Computed values

Calculations on Hg₄Se₃S in #115 with r2SCAN+rVV10 yield a ρ_calc of 7.91 g/cm3, a formation energy ΔEcp relative to the most competing phases of 32 meV atom⁻¹, a cohesive energy of 1.99 eV per atom and a density of states at the Fermi level of 0.01 per eV per atom.

Calculations on SrTe₂ in #140 with r2SCAN yield a cell volume per atom of 35 Å^3/atom.

Calculations on MnScGaS₄ in #62 with r2SCAN yield a calculated VBM–CBM gap of 1.3 eV.

Calculations on InSiS3 in R-3 (temperature: 300) with r2SCAN+rVV10 yield a lattice thermal conductivity along the most conductive direction at 300 K (BTE, r2SCAN) of 6.67 W/m·K, a directionally averaged lattice thermal conductivity κl at 300 K for a monoisotopic composition (Peierls–Boltzmann equation, r2SCAN) of 5.21 W/m·K, a four-phonon scattering fraction for heat-carrying modes at 300 K from the Boltzmann transport equation with r2SCAN of 5.8 %, a Λ50 at 300 K (phonon BTE, r2SCAN) of 88.2 nm, a r2SCAN-BTE κl ∥ a at 300 K of 6.67 W/m·K and a κph(300 K) parallel to b from the Peierls–Boltzmann equation at the r²SCAN level of 6.67 W/m·K.

Calculations on Mg₂Co₅B₄ in #69 with r2SCAN (remark: the magnetic order is undecided) yield a highest magnetic moment on any atom of 0.56 μB, a magnetization of 0.09 T, an absolute spin polarisation at the Fermi level of 56 % and a ferromagnetic stabilization energy relative to the lowest competing magnetic order of 0.0 meV per magnetic atom.

Calculations on NiTaO₃ in #2 with Boltzmann equation in r2SCAN+U yield a relative coherence contribution to the lattice thermal conductivity at 300 K (r2SCAN+U) of 8.79 % and a mean phonon Γ/ω (r2SCAN+U, 300 K) of 3.1 %.

Calculations on Cu2HgGeSe2S2 in C2 with HSE06 yield a calculated VBM–CBM gap of 0.8 eV.

Calculations on Nd2Zr2O7 in Fd-3m with Boltzmann equation in the hybrid HSE06 yield a mean fractional phonon linewidth ⟨Γ/ω⟩ at T = 300 K from HSE06 of 10.8 %.

Calculations on Be4Te3Se in P-4m2 with r2SCAN+rVV10 yield a ρ_calc of 4.92 g/cm3, a formation energy ΔEcp relative to the most competing phases of 28 meV atom⁻¹ and a cohesive energy of 3.77 eV per atom.

Calculations on MgIn2S4 in Fd-3m with evGW0 from r2SCAN yield a smallest direct gap from eigenvalue self-consistent GW0 of 3.25 eV.

Calculations on wurtz-stannite AgCd₂GaS₄ with HSE06 with spin-orbit coupling yield a calculated VBM–CBM gap of 2.2 eV. Experimentally, it has an optical gap of 2.15 eV (orthorhombic, 300 K).

With r2SCAN+U, we obtain for CaNiAs₂O₇ in #14 a magnetic moment of 0.0 Bohr magnetons per atom.

Calculations on BiMnO3 in Pnma with r2SCAN yield a magnetic moment of 0.8 Bohr magnetons per atom. In the lab, BiMnO3 (monoclinic distorted perovskite, C2/c) shows a saturation moment per atom of 0.784 μB (magnetization).

With r2SCAN+U+rVV10, we obtain for VOCl in #59 a G-modulus of 29 GPa and an elastic modulus of 72 GPa.

With r2SCAN, we obtain for MgZnS₂ in #115 an electronic contribution to the dielectric constant from r2SCAN of 4.54.

Calculations on monoclinic ZrO₂ in #14 with DD-r2SCANH with spin-orbit coupling yield an Eg^dir − Eg (DD-r2SCANH) of 0.05 eV.

Calculations on ZrSnGe in Cmcm with r2SCAN yield a cell volume per atom of 21 Å^3/atom.

Calculations on Pr₆N₅ in #12 with r2SCAN (remark: 4f moments left out; the magnetic order is undecided) yield a highest magnetic moment on any atom of 0.02 μB, a magnetization of 0.05 T and an absolute spin polarisation at the Fermi level of 13 %.

Calculations on ZrTaSb in #139 with r2SCAN yield a mean interband contribution to Im ε between 800 and 2500 nm of 29.8, an average 700–1350 nm optical absorption per particle volume for a small spherical nanoparticle in water of 5.1 μm² per μm³ and an average 400–700 nm optical absorption per particle volume for a small spherical nanoparticle in water of 15.0 μm² per μm³.

Calculations on Hf₃Ru₂ in #139 with r2SCAN yield a heat of formation of -0.7 eV per atom.

Calculations on BaLa₂PtO₅ in #127 with Boltzmann equation in r2SCAN yield a wave-like tunneling fraction of the lattice thermal conductivity at 300 K from the Boltzmann transport equation with r2SCAN of 17.19 %, a lattice thermal conductivity anisotropy ratio κ_max/κ_min at 300 K (BTE, r2SCAN) of 1.12, a minimum over directions of the lattice thermal conductivity κl at 300 K from r2SCAN Boltzmann transport of 2.46 W/m·K, a r2SCAN BTE mode-averaged phonon linewidth normalized by frequency at 300 K of 3.05 % and a mean phonon thermal conductivity at 300 K calculated with the r2SCAN functional of 2.56 W/m·K.

With Boltzmann equation in r2SCAN, we obtain for NaP₄N₇ in #15 a wave-like tunneling fraction of the lattice thermal conductivity at 300 K from the Boltzmann transport equation with r2SCAN of 2.87 %, a lattice thermal conductivity anisotropy ratio κ_max/κ_min at 300 K (BTE, r2SCAN) of 2.66, a minimum over directions of the lattice thermal conductivity κl at 300 K from r2SCAN Boltzmann transport of 10.91 W/m·K, a r2SCAN BTE mode-averaged phonon linewidth normalized by frequency at 300 K of 0.83 % and a mean phonon thermal conductivity at 300 K calculated with the r2SCAN functional of 19.1 W/m·K.

With r2SCAN, we obtain for LiCuGa2S4 in I-4 a magnetic moment of 0.0 Bohr magnetons per atom.

Calculations on SrGe₂O₅ in #64 with r2SCAN yield a calculated direct band gap of 2.97 eV.